Within HSE06@PBE, NbInC2 [#186] (-4.5% biaxial strain in (0001), no Poisson relaxation) is found to have a theoretical VBM–CBM gap of 1.1 eV.
BSbO4 [I-4] was studied in PBEsol, where its formation energy equals -1.7 eV/atom.
Nb3ZrHf2N6 [#156] (-1% isotropic strain within the (0001) plane) was studied in LDA, where its strain perpendicular to the (0001) plane equals 1.127 %.
Within PBEsol, CdSbS2Br [#12] (+3% strain applied along the [100] axis) is found to have a volume per atom of 24 Å³/atom. In experiments on unstrained CdSbS2Br (C2/m), the volume is 24.56 Å³/atom (293 K, diffraction).
ordered Ta0.5Nb0.5 [#221] (at 4 gigapascals) was studied in WC, where its average DOS within approximately ±0.2 eV of the Fermi level equals 1.430 states/eV per atom and its Fermi-surface average of v_F equals 5.646 10⁵ m/s.
Cu2NiCoTi4 [#99] was studied in r2SCAN, where its magnetic moment per atom equals 0.2 Bohr magnetons per atom.
Ba2TiMnO6 [P4/mmm] (on the lattice of Sr2TiMnO6) was studied in RPBE, where its magnetic moment per atom equals 0.3 Bohr magnetons per atom.
Within PBE, ZnCdMgO3 [#156] (-3% isotropic strain within the (0001) plane) is found to have a hole conductivity effective mass (directional harmonic mean) of 1.022 m_e.
Within PBEsol, HfNiSi [F-43m] (+1.5% biaxial strain in the (001) plane) is found to have a mass density of 9.230 g/cm3, a mean distance to the closest neighbouring atom of 2.494 Å, a shortest bond length from Hf to its first coordination sphere of 2.494 Å, a d_max from Hf to its first coordination shell of 2.494 Å and a strain perpendicular to the (001) plane of -1.010 %.
Within PBEsol, AlGa2N3 [#156] (P3m1 ordering, 17% unlike pairs) is found to have an energy relative to the ordered P63mc structure of -1.040 meV per atom.
Within PBEsol, MgAlLuO4 [I4mm] (remark: without LO-TO splitting) is found to have a maximum zone-center phonon frequency (no LO-TO splitting) of 913 cm-1.
Within PBEsol, Ti3Al3C5 [P63/mmc] (+1% biaxial strain in the (0001) plane) is found to have a theoretical VBM–CBM gap of 0.0 eV.
Within r2SCAN, C54 titanium disilicide [#70] (at 8 gigapascals) is found to have an average DOS within approximately ±0.2 eV of the Fermi level of 0.327 states/eV per atom.
A nanosheet of PbZrPBr was studied in PBEsol, where its formation energy equals -0.8 eV/atom.
molybdenum diphosphide (MoP2) [#194] was studied in PET-OMAD-S (machine-learned potential) (remark: without LO-TO splitting), where its maximum zone-center phonon frequency (no LO-TO splitting) equals 538 cm-1.
TiHfPb2O6 [#160] was studied in PBE (remark: doubtful: it includes the strain energy of another functional's geometry), where its formation energy equals -2.5 eV/atom.